Formula; Symmetry; Case; experimental value; Functional; Average volume per atom [Å³/atom]
MgZn6O7; Cm; +0.5% (001) biaxial strain; -; SevenNet-0 (machine-learned potential); 12.4
Mg3ZnO4; Pm-3m; -; -; DFT (PBEsol); 9.5
GaAlP2; P3m1; at p = 10 GPa; -; r2SCAN meta-GGA; 18.8
gold; -; -2.25% (001) biaxial strain; unstrained Au (Fm-3m): volume 16.88 Å³/atom (293 K, diffraction); EAM (force field); 16.9
β-CoGa; -; +1% (110) biaxial strain; unstrained CoGa (Pm-3m): volume 11.98 Å³/atom (diffraction); DFT (PBE); 12.1
Hg2Zn5S6Se; R3m; -0.75% biaxial strain in the (0001) plane; -; DFT (PBE); 22.2
Hf2Ti2AlN3; P-3m1; -; -; PET-OMat-S (machine-learned potential); 12.6
Nb2AsP; Imm2; +0.8% (001) biaxial strain; -; vdW-DF-C09; 16.7
B2NAs; P-6m2; -; -; DFT-LDA; 12.8
ilmenite-type manganese metastannate; -; +1.5% uniaxial deformation along [1-100]; unstrained MnSnO3 (R-3): volume 12.02 Å³/atom (diffraction); DFT (PBEsol); 12.0
PtPdNi2Si4; Pm; +2% (100) biaxial strain; -; CHGNet 0.3.0 (machine-learned potential); 13.9
NbAlN2; P-3m1; -1.2% (0001) biaxial strain; -; DFT (PBE); 9.6
cubic Laves phase Au2Pb; -; -; volume 20.75 Å³/atom (diffraction); DFT (PBE); 22.3
β-quartz silicon(IV) oxide; -; -2.4% (0001) biaxial strain; unstrained SiO2 (P6222): volume 13.23 Å³/atom (diffraction); r²SCAN+rVV10; 13.3
HfZrSi2O8; I-4m2; -; -; DFT (PBE); 11.1
K2TaNbO6; P4/mmm; at p = 5 GPa; -; DFT (PBE); 12.7